With DFT-PBEsol, we obtain for intermetallic TaRh2Ru in P4/mmm, no. 123 (lattice fixed to that of TaRh2Ni) a theoretical band gap of 0.00 eV.
With DFT-r2SCAN, we obtain for Al4Ga2P3As3 in P3m1, no. 156 (remark: without LO-TO splitting) a top optical phonon of 462 cm⁻¹.
Calculations on sodium rubidium rhodium chloride (Na2RbRhCl6) in R3, no. 146 with PET-OMat-S+D3(BJ) (machine-learned potential) yield a volume of 26.0 Å³ per atom.
Calculations on B2 TiRu in Pm-3m with DFT-PBEsol yield a highest zone-centre vibration of the computed cell of 296.2 cm⁻¹, a Poisson's ratio (Hill average) of 0.288, a longitudinal speed of sound in a polycrystal of 6.662 km/s, a transverse speed of sound in a polycrystal of 3.637 km/s and an elastic Debye temperature of 499.6 K.
With DFT-r2SCAN, we obtain for Sr4Zr3PbO12 in P-1 a volume of 14.1 Å³ per atom.
Calculations on Zn2CdS2Te in P3m1, no. 156 with Stillinger-Weber (force field) (remark: without LO-TO splitting) yield a top optical phonon of 425 cm⁻¹.
With DFT-PBEsol, we obtain for intermetallic PtTiCu2 in Cmmm, no. 65 a theoretical band gap of 0.00 eV.
Calculations on Ag2SiS3 in Cmc21, no. 36 with DFT-r2SCAN yield a hole mass (harmonic mean over directions) of 0.984 m_e.
With DFT-HSE06, we obtain for In7Sn2 in P-31m (+0.8% biaxial strain in the (11-20) plane) (remark: without LO-TO splitting) a top optical phonon of 98 cm⁻¹.
Calculations on PbZn4Se3Te2 in R3m with DFT (LDA) (remark: doubtful: it includes the strain energy of another functional's geometry) yield an energy of formation of -0.42 eV per atom.
Calculations on intermetallic Pt3CuAl2 in P4/mmm, no. 123 with DFT-r2SCAN yield a volume of 14.0 Å³ per atom.
Calculations on AuTi4AsN2 in P-6m2, no. 187 with DFT-PBEsol (remark: without LO-TO splitting) yield a top optical phonon of 579 cm⁻¹.
Calculations on Ag2CaBaTe2F2 in P4mm, no. 99 (at 2 GPa) with DFT-r2SCAN yield a theoretical band gap of 1.94 eV.
Calculations on MgCd2Zn2Te5 in R3m with DFT-PBEsol (remark: doubtful) yield a mean electronic relative permittivity of 8.148, a mean lattice thermal conductivity at 300 K of 3.842 W/(m K), a lattice thermal conductivity across the c axis at 300 K of 4.302 W/(m K), a lattice thermal conductivity along the c axis at 300 K of 2.920 W/(m K), a mean lattice thermal conductivity at 300 K with a single isotope of each element of 3.928 W/(m K) and a long-wavelength refractive index (mean over directions) of 2.854.
When Cu (fcc, Fm-3m) is measured, the resistivity is 1.72 μΩ cm (293 K). Calculations on dhcp copper with DFT-r2SCAN yield a resistivity at 300 K of 2.0 μΩ cm.
Calculations on strontium cadmium antimonide (Sr2CdSb2) in Cmc21, no. 36 with DFT-HSE06 yield a theoretical band gap of 1.25 eV.
With DFT-PBEsol, we obtain for Li2RaSiSe4 in I-42m a static permittivity of 9.4.
With PET-OMAD-S (machine-learned potential), we obtain for intermetallic ZrCuAg2 in I-4m2, no. 119 a volume of 16.6 Å³ per atom.
Experiment gives unstrained NbP (non-centrosymmetric tetragonal, I41md) a band gap of 0 eV (metallic, no gap). Calculations on NbP (niobium monophosphide) in Pnma, no. 62 (lattice fixed to that of WP) with DFT-r2SCAN yield a theoretical band gap of 0.00 eV.
With HISS, we obtain for intermetallic Co2PtNiAl2 in P-4m2, no. 115 (remark: doubtful) a net moment of 0.58 μB per atom.
With r2SCAN+D3(BJ), we obtain for ordered Ba0.5Sr0.5Al2 in F-43m, no. 216 an energy of formation of -0.24 eV per atom.
Calculations on lanthanum lithium fluoride (LaLi5F8) in I-4m2, no. 119 with DFT-PBEsol (remark: without LO-TO splitting) yield a top optical phonon of 536 cm⁻¹.
With DFT-HSE06, we obtain for zinc gadolinium platinum germanide (ZnGdPtGe2) in I-4m2, no. 119 a volume of 18.2 Å³ per atom.
With DFT-r2SCAN, we obtain for intermetallic Pt5Ag in P4/mmm, no. 123 a lattice constant a of 2.781 Å, a lattice constant c of 12.09 Å, a density of 19.25 g/cm³ and a mean distance to the nearest neighbour of 2.780 Å.